Formula	Symmetry	experiment	Theory	Average volume per atom [Å3/atom]
AuSn2 intermetallic	Fm-3m	AuSn2 (Pbca): volume 23.88 Å³/atom (diffraction)	rSCAN	25.4